Calculations on an atomically thin sheet of Hf4Te3Se5 with PBE yield an electron work function of 4.89 eV.
Calculations on a neutral Te monovacancy (site 3 of 8) in NbW3Te8 in Pm (24-atom cell, from the pure elements) with optB88-vdW (remark: doubtful: it includes the strain energy of another functional's geometry) yield a ΔEf of 2.36 eV.
When BiInSe3 (alloy, R-3m) is measured, the band gap is 0.85 eV (film, optical). With PBE0@PBE, we obtain for BiInSe3 in P2_1/m a calculated bandgap of 1.29 eV.
Calculations on a P dopant on an O site (site 1 of 3) in selenium(IV) oxide in Pmc2_1 (1 in 16) with HSE06@PBE yield a calculated HOMO-LUMO energy gap ΔEHL of 1.514 eV, a total spin magnetic moment of the cell of 1 μ_B and a maximum site-projected spin moment of 0.246 μ_B.
With PBEsol+D3, we obtain for In4Ga2P3As3 in P3m1 a formation energy from the elements of -0.23 eV per atom.
With SevenNet-0 (machine-learned potential), we obtain for an As dopant on a S site in tetragonal platinum monosulfide (under -0.75% of biaxial strain in the (001) plane, 1 in 16) a substitutional energy of 0.37 eV.
Calculations on the (001) surface plane of B27-titanium monoboride (11.3 Å film) with LDA yield a density of electronic states g(E) within roughly 0.2 eV on either side of the Fermi level of 0.709 states/eV per atom.
With PET-MAD-S 1.6 (machine-learned potential), we obtain for Ta3MoWC5 in Imm2 (remark: doubtful: the cell and its end members may not have kept one structure) an excess enthalpy over a mechanical mixture of Immm Ta3Mo2C5 and Immm Ta3W2C5 of -1.570 meV atom⁻¹.
With PBEsol, we obtain for TiVRuC in P-3m1 a lattice constant a of 2.888 angstrom and a length of lattice vector c of 12.94 angstrom.
With PET-OMat-S (machine-learned potential), we obtain for Nb3Bi in Pm-3n a bulk elastic modulus of 144 GPa.
Experimentally, GeBi4Te7 (P-3m1) has a = 4.352 Å (hexagonal). With rev-vdW-DF2, we obtain for GeBi4Te7 in P-3m1 a lattice constant a of 4.389 angstrom and a length of lattice vector c of 23.98 angstrom.
Calculations on BaSrLaRuO6 in R3 with PBEsol yield a maximum site-projected spin moment of 1.955 μ_B and an excess enthalpy over a mechanical mixture of R-3 Ba2LaRuO6 and R-3 Sr2LaRuO6 of 8.559 meV atom⁻¹.
With SCAN, we obtain for Si8GeCSn6 in Amm2 (remark: doubtful: it includes the strain energy of another functional's geometry) a formation energy from the elements of 0.30 eV per atom.
Calculations on the (010) surface plane of InGaN2 in Cm (5.0 Å film) with vdW-DF2 yield an E_vac − E_CBM of 4.99 eV.
Calculations on the (001) surface plane of manganese(II) sulfide in Fm-3m (14.9 Å film) with LDA (remark: not the ground state) yield an electron work function of 4.41 eV.
Calculations on Sc3In2N5 in Immm with PBE yield an electron effective mass of 0.47 m_e.
Calculations on the (11-20) surface plane of SnSiC2 in P6_3mc (5.0 Å film) with RPBE (remark: doubtful: the gap is so narrow that the bands may be crossed or inverted) yield a calculated minimum direct band gap of 0.124 eV.
Calculations on the (010) surface plane of Ti2SiGe in C2/m (7.3 Å film) with LDA yield an electron work function of 4.22 eV.
With PBEsol, we obtain for the (11-20) surface plane of TiTaC2 in R-3m (9.3 Å film) an average nearest-neighbor distance of 2.121 angstrom, a film thickness measured between the outermost atomic centers of 7.725 angstrom and a shortest interatomic distance of 2.044 angstrom.
Calculations on Zr2AlC MAX phase in P63/mmc with LDA yield a density of electronic states g(E) within roughly 0.4 eV on either side of the Fermi level of 0.405 states/eV per atom.
Calculations on cubic perovskite SrNbO3 with PBEsol yield a density of electronic states g(E) within roughly 0.4 eV on either side of the Fermi level of 0.236 states/eV per atom.
Calculations on the (0001) surface of rhombohedral Sb in R-3m (18.4 Å film) with PBEsol+SOC yield a density of electronic states g(E) within roughly 0.2 eV on either side of the Fermi level of 0.126 states/eV per atom.
Calculations on Si2SnGe in P-4m2 with rev-vdW-DF2 yield a bulk elastic modulus of 61 GPa.
With PBE, we obtain for Li4MoFe3P4 in Amm2 a density of electronic states g(E) within roughly 0.4 eV on either side of the Fermi level of 0.496 states/eV per atom, a spin polarisation in the vicinity of the Fermi level of -29.65 % and a maximum site-projected spin moment of 1.397 μ_B.
With LDA, we obtain for the (11-20) surface of Si3Ge2Sn in P3m1 (6.0 Å film, hydrogen-capped) a valence band maximum below the vacuum level of 4.63 eV.
Calculations on the (010) surface plane of Ga2AlAs3 in Imm2 (12.1 Å film) with PBE0@PBE yield a valence band maximum below the vacuum level of 5.83 eV.
Calculations on the (010) surface of TaNbAsP in Imm2 (6.8 Å film) with PBE (remark: doubtful) yield a density of electronic states g(E) within roughly 0.2 eV on either side of the Fermi level of 0.455 states/eV per atom.
Calculations on NbMo2 in P-3m1 with r2SCAN+rVV10 (remark: doubtful) yield a Fermi-surface average of vF of 7.686 10⁵ m/s.
With PBEsol, we obtain for Cs4Ba3Na5 in Amm2 a formation energy from the elements of 0.04 eV per atom.
Calculations on the (001) surface plane of IrCoGeSi in P2_1 (4.8 Å film) with PBE yield an electron work function of 4.66 eV.
In experiments on Ni3Mn (Pm-3m), the ordered moment is 3.2 μB (for Mn, ordered alloy). Calculations on L12 Ni3Mn in Pm-3m with PBEsol yield a density of electronic states g(E) within roughly 0.2 eV on either side of the Fermi level of 1.078 states/eV per atom, a Fermi-surface average of vF of 2.505 10⁵ m/s, a spin polarisation in the vicinity of the Fermi level of 9.88 % and a maximum site-projected spin moment of 3.002 μ_B.
With PBE, we obtain for a S dopant on a P site (next to 3 Mo, 1 Ta and 2 W) in TaWMo2P4 in Amm2 (8.33% S) a density of electronic states g(E) within roughly 0.4 eV on either side of the Fermi level of 0.461 states/eV per atom.